Simulation summary

formula & symmetry & case & method & calculated Eg^dir [eV] & experiment \\
\hline
beta-gallium oxide & C2/m, #12 & - & DFT-LDA & 1.897 & smallest direct gap = 4.76 eV (β, monoclinic) \\
wurtzite zinc telluride & P6_3mc, #186 & (11-20) facet, 8.7 Å film & HSEsol & 2.792 & ZnTe (P63mc): optical gap = 3.13 eV (nanostructure, 1.5 nm, (11-20) face, UV-Vis absorption) \\
ordered Cd0.5Zn0.5S & R3m, #160 & - & PBE0@PBE & 2.954 & - \\
InSbTe3 & R3m, #160 & atomically thin sheet, 1 layer & PBE+D3(BJ) & 1.004 & - \\